Calculated properties

CsCl-type CsAu in No. 221 | DFT (PBE) | m_e* 0.27 mₑ
tetragonal BiOBr in P4/nmm | DFT-LDA | m_e* 0.38 mₑ
zinc-blende BP in No. 216 | LDA+SOC | m_e* 0.31 mₑ [lab value: electron mass = 0.67 m_e (zincblende, 300 K)]
ordered AlP0.5As0.5 in No. 156 | GLLB-SC (remark: doubtful: the result may have an error that comes from the set-up or the analysis) | m_e* 0.40 mₑ
AlB3N4 in P-4m2, -1.5% biaxial strain in the (110) plane | DFT (PBE) | m_e* 0.47 mₑ
Pb3S2Se in No. 139, +0.8% (001) biaxial strain | DFT (PBEsol) | m_e* 0.14 mₑ
PbCdSe2 in No. 31 | rSCAN | m_e* 1.02 mₑ
ordered Ge1.5Si1.5N4 in No. 146, -3.6% uniaxial deformation along [0001], cell otherwise fixed | PBE+D3 | m_e* 0.44 mₑ
ordered Hf0.75Ti0.25O2 in No. 115 | r2SCAN meta-GGA | m_e* 1.41 mₑ
H in No. 65, shear strain of +1.5% between the [010] and [100] directions | rev-vdW-DF2 | m_e* 0.84 mₑ
Bi2S3 in No. 62, +2% uniaxial deformation along [010], cell otherwise fixed | PBE+D3(BJ) | m_e* 0.40 mₑ [lab value: Bi2S3 (Pnma): electron mass = 0.76 m_e (polycrystal, 3.4e+19 carriers per cm³, 295 K)]
Bi2Te2S, two-dimensional crystal | DFT (PBE) | m_e* 0.10 mₑ
Ti3GeO8 in No. 6 | DFT (PBEsol) (remark: doubtful) | m_e* 1.57 mₑ
A-La2O3, under uniaxial strain of +1% in the [1-100] direction | DFT (PBE) (remark: doubtful) | m_e* 1.50 mₑ
TiO2 in No. 227 | DFT-LDA | m_e* 0.89 mₑ [lab value: TiO2 (anatase, I41/amd): electron mass = 1 m_e (single crystal)]
hexagonal WO3 in No. 191, under an applied pressure of 1.5 GPa | DFT-LDA | m_e* 0.24 mₑ [lab value: WO3 (P21/c) at ambient pressure: electron mass = 0.9 m_e (298 K, approximate value)]